Computed values

At the r²SCAN level, Sn7Sb in I-42m shows a calculated energy gap of 0.00 eV. Experiment gives PbHfO3 (Pbam) a volume of 13.97 Å³/atom (diffraction). At the LAK level, PbHfO3 in R3m shows a volume of 14.5 Å³ per atom. According to GGA-PBEsol, Sr2PdH4 in I4/mmm has an elastic-constant Debye temperature TD of 300.9 K. According to GGA-PBEsol, TiCuSiP in P4/nmm has a c44 of 97.56 GPa, a νH of 0.240, an aggregate compressional wave velocity VP of 7.215 km/s, an aggregate shear-wave velocity VS of 4.222 km/s and an elastic-constant Debye temperature TD of 588.8 K. According to HSE06, Zr5In in Cmmm (remark: without LO-TO splitting) has a highest optical phonon frequency at Γ of 189 1/cm. According to r²SCAN+rVV10, Ni2Ge2STe3 in R3m has a D(E) averaged from about 0.2 eV below to about 0.2 eV above EF of 0.379 states/eV per atom. At the N12 level, In4GeS3 in I4/mmm shows a formation energy from the elements of -0.19 eV atom⁻¹. At the LDA level, BaZnOTe in P3m1 shows a softest optical mode frequency at q = 0 (negative if unstable) of 69.97 1/cm. At the rVV10 level, 2H-NbS2 (under +2.25% shear between [1-100] and [0001]) shows a softest optical mode frequency at q = 0 (negative if unstable) of 31.08 1/cm. At the WC level, TiZn in P4/nmm (on the lattice of TiAg) shows a D(E) averaged from about 0.2 eV below to about 0.2 eV above EF of 0.914 states/eV per atom. When unstrained RbBe2F5 (phase not stated) is measured, the refractive index is 1.332 (mean index). According to r²SCAN, RbBe2F5 in C2 (+3% shear strain between [010] and [100]) has a softest optical mode frequency at q = 0 (negative if unstable) of 57.02 1/cm, an average high-frequency dielectric constant of 1.841 and an orientationally averaged refractive index in the long-wavelength limit of 1.357. According to r²SCAN, Rb2CsIrO6 in Fm-3m (remark: doubtful: two programs disagree under PBEsol) has an energy at which optical absorption first reaches 10 per micrometre of 1.595 eV, a reflectivity R(λ = 589 nm) of 64.14 %, an index of refraction at 589 nm of 1.721, a 589 nm extinction coefficient of 3.435, an index of refraction at 193 nm of 2.952 and a 193 nm extinction coefficient of 0.955.